Computed values

[DFT-PBEsol] InGa5As2Sb4 in P3m1: V/N = 27.6 A^3/atom
[DFT-PBEsol] LuNi4P2 in P42/mnm, +0.75% biaxial strain in the (100) plane: V/N = 12.3 A^3/atom
[PET-OMat-S (machine-learned potential)] wurtzite CdSe in P63mc, -1% uniaxial strain along [0001]: V/N = 29.8 A^3/atom [experiment: unstrained CdSe (P63mc): volume = 28.05 Å³/atom (diffraction)]
[PET-OMat-S (machine-learned potential)] monoclinic C1 Nb2 O2 Ta1 in Cm: V/N = 11.5 A^3/atom
[DFT-PBE] orthorhombic N2 O1 Si2 in Cmc2₁, +1.2% equibiaxial strain in (001): V/N = 12.5 A^3/atom [experiment: unstrained N2 O1 Si2 (Cmc21): volume = 11.76 Å³/atom (diffraction)]
[PET-OMAD-S (machine-learned potential)] rhombohedral In1 N5 Sc2 Y2 in R3m, under uniaxial strain of -2.25% in the [0001] direction: V/N = 12.5 A^3/atom
[optB86b-vdW] monoclinic Ge1 Pd4 Si1 in C2/m: V/N = 15.9 A^3/atom
[DFT-r2SCAN] monoclinic Cs2 Ge1 Se3 in C2/m: V/N = 38.8 A^3/atom
[vdW-DF2] trigonal In4 P1 Sb3 in P3m1, +0.8% equibiaxial strain in (0001): V/N = 38.1 A^3/atom
[SevenNet-l3i5 (machine-learned potential)] cubic Er1 Mo4 Nb1 in F4̄3m: V/N = 18.1 A^3/atom
[DFT-PBE] orthorhombic Ba1 O6 Pb1 Sn1 Ti1 in Ama2: V/N = 15.3 A^3/atom
[PET-OMAD-S (machine-learned potential)] tetragonal K1 Li1 Te1 in P4/nmm: V/N = 29.0 A^3/atom [experiment: volume = 30.12 Å³/atom (diffraction)]